Calculated properties

BaCdPF (P4/nmm, tetragonal), (100) facet, thickness t = 6.6 Å; PBE+D3(BJ); CBM depth below vacuum: 2.7 eV
ordered K0.5Na0.5H, (110) film, t_film ≈ 10 Å, surface ∥ parent {100}_cubic, outermost K → Tl; HSE06@PBE; CBM depth below vacuum: 1.6 eV
RbKCl2 (P4/mmm), (110) surface, 9.4 Å film; HSEsol; CBM depth below vacuum: 1.0 eV
YSc2N3 (Immm, orthorhombic), (010) facet, thickness t = 9.4 Å; DFT-PBE; CBM depth below vacuum: 3.2 eV
rutile-type silicon(IV) oxide, (100) facet, thickness t = 14.8 Å; DFT-r2SCAN; CBM depth below vacuum: 3.7 eV; vs measured: SiO2 (phase not stated): electron affinity 0.9 eV
NaZnSb (sodium zinc antimonide), (100) film, roughly 9 angstroms thick; DFT-PBE; CBM depth below vacuum: 3.3 eV
IrSi (iridium monosilicide) (P2_13, cubic), (001) facet, thickness t = 4.7 Å; DFT-HSE06 (remark: doubtful: the step to a band edge, which was taken from another method's bands, may not hold here); CBM depth below vacuum: 4.7 eV
B2AsSb (R3m, rhombohedral), (11-20) facet, thickness t = 8.9 Å; WC; CBM depth below vacuum: 4.7 eV
LiGaS2 (lithium gallium disulfide) (P3m1, trigonal), (11-20) facet, thickness t = 15.2 Å; PBE0@PBE; CBM depth below vacuum: 3.7 eV
NaCl-type stannous selenide, (001) facet, thickness t = 9.0 Å; SCAN; CBM depth below vacuum: 3.8 eV; vs measured: SnSe (orthorhombic (GeS-type, Pnma)): electron affinity 4.03 eV ((100) face, photoemission plus optical absorption)
alpha-germanium(II) telluride (R3m, rhombohedral), (11-20) facet, thickness t = 8.4 Å; RPBE; CBM depth below vacuum: 3.9 eV; vs measured: GeTe (R3m): electron affinity 4.2 eV (2e+20 carriers per cm³, from Al-Al2O3-GeTe junction, tunnelling)
ScAl3N4 (Cm), (010) surface, 6.4 Å film; DFT-PBEsol; CBM depth below vacuum: 2.5 eV
ZrNF (zirconium nitride fluoride) (P2_1/c, monoclinic), (001) facet, thickness t = 5.3 Å; DFT-PBEsol; CBM depth below vacuum: 1.5 eV
GaBNP (R3m), (11-20) surface, 8.0 Å film; PBE+D4; CBM depth below vacuum: 4.3 eV
In2Ga2Se3Te (Pm, monoclinic), sheet, 2L; PBEsol+D3(BJ) (remark: doubtful); CBM depth below vacuum: 4.1 eV
ordered HgS0.5Se0.5 (Pmc2_1, orthorhombic), (110) facet, thickness t = 3.7 Å; DFT-PBEsol; CBM depth below vacuum: 4.5 eV
CdHgTe2 (R3m), (11-20) surface, 9.4 Å film; DFT-r2SCAN; CBM depth below vacuum: 4.1 eV
CdSnSb2 (R3m, rhombohedral), (11-20) facet, thickness t = 4.6 Å; DFT-PBE; CBM depth below vacuum: 4.2 eV
ordered Mg0.5Zn0.5O (P3m1, trigonal), (11-20) facet, thickness t = 6.6 Å; DFT-PBEsol; CBM depth below vacuum: 3.8 eV
ordered Si0.5Ge0.5 (Pmma, orthorhombic), (001) facet, 22.0-Å-thick slab passivated with hydrogen; PBE+rVV10L; CBM depth below vacuum: 3.9 eV
beta-Si3N4 (P63/m), (0001) surface, 4.4 Å film; DFT-PBE; CBM depth below vacuum: 4.5 eV; vs measured: Si3N4 (amorphous): electron affinity 2 eV
zinc-blende gallium bismide (F-43m, cubic), (110) facet, thickness t = 13.4 Å; DFT-r2SCAN; CBM depth below vacuum: 4.1 eV
GeSb2Se2Te2, sheet; DFT (LDA) (remark: doubtful); CBM depth below vacuum: 5.8 eV
In2GaAl2As5 (Cm, monoclinic), (010) facet, thickness t = 4.1 Å; DFT-PBEsol; CBM depth below vacuum: 3.7 eV